First-principles data

As measured, LaTaO4 (P21/c) has a volume of 13.58 Å³/atom (diffraction). Calculations on monoclinic LaTaO4 with SevenNet-0 (machine-learned potential) yield a volume per atom of 14 A^3/atom.
With GGA-PBEsol, we obtain for Al3AgSn (space group Cm) a theoretical VBM–CBM gap of 0.0 eV.
Calculations on Cs2NaCoF6 (space group Fm-3m, #225) (-0.5% strain applied along the [111] axis) with GGA-PBE yield a magnetic moment per atom of 0.4 Bohr magnetons per atom.
Calculations on InGaNSb (space group Cm, #8) (in the unit cell of InAlNSb) with rVV10 (remark: doubtful) yield an electronic density of states near the Fermi level (within about 0.2 eV) of 0.236 states/eV per atom.
Measurements on InS (Pnnm) find a volume of 23.29 Å³/atom (diffraction). Calculations on InS (space group R3m) with CHGNet 0.3.0+D3(BJ) (machine-learned potential) yield a volume per atom of 26 A^3/atom.
Calculations on ordered Zr0.5Ti0.5Cu (space group Amm2, #38) ((100) biaxial strain, ε = -0.8%) with GGA-PBEsol yield a lattice parameter along the a axis of 4.068 Å, a cell parameter along the b axis of 2.998 Å, a unit cell dimension c of 10.13 Å, a volumetric mass density of 7.157 g/cm^3, a mean nearest-neighbour distance of 2.577 Å and a minimum first-shell distance around Zr of 2.693 Å.
With LDA, we obtain for SnZnO2 (space group P3m1, #156) (remark: doubtful: it includes the strain energy of another functional's geometry) a heat of formation of -1.4 eV atom⁻¹.
Calculations on LuCuNiO4 (space group C2/c, #15) with PBE+U yield a lattice parameter along the a axis of 7.340 Å, a cell parameter along the b axis of 9.563 Å, a unit cell dimension c of 5.632 Å and a conventional unit cell angle β of 130.5 °.
With GGA-PBEsol, we obtain for Hf6CN5 (space group C2/m) (remark: doubtful: it includes the strain energy of another functional's geometry) a heat of formation of -1.8 eV atom⁻¹.
Calculations on Co3Zn3As2 (space group Pmm2) with MACE-MPA-0 (machine-learned potential) (remark: without LO-TO splitting) yield a highest-frequency Γ mode without LO–TO splitting of 330 cm^-1.
With PBE+D3(BJ), we obtain for TiMoSe4 (space group Pmma, #51) (P = 3 GPa) an electronic density of states near the Fermi level (within about 0.4 eV) of 0.598 states/eV per atom.
With rev-vdW-DF2, we obtain for ordered MoSe0.5Te1.5 (space group P3m1, #156) ((0001) biaxial strain, ε = +2.4%) (remark: doubtful: the gap is so narrow that the bands may be inverted) a hole eff. mass (directional harmonic avg.) of 1.192 mₑ.
As measured, La3Sn (Pm-3m) has a volume of 33.65 Å³/atom (diffraction). Calculations on La3Sn (space group Pm-3m, #221) with r²SCAN yield a volume per atom of 32 A^3/atom.
In experiments on unstrained Pt2Si (I4/mmm), the volume is 15.49 Å³/atom (diffraction). With GGA-PBEsol, we obtain for β-Pt2Si (-3% strain applied along the [1-100] axis) a volume per atom of 14 A^3/atom.
With r²SCAN+rVV10, we obtain for Pb4S2SeTe (space group Pm, #6) a d_avg (Pb site to first-shell neighbours) of 2.952 Å.
Calculations on ordered Ga0.75Al0.25Sb (space group Amm2, #38) (P = 1.5 GPa) with GGA-PBEsol yield a theoretical VBM–CBM gap of 0.3 eV.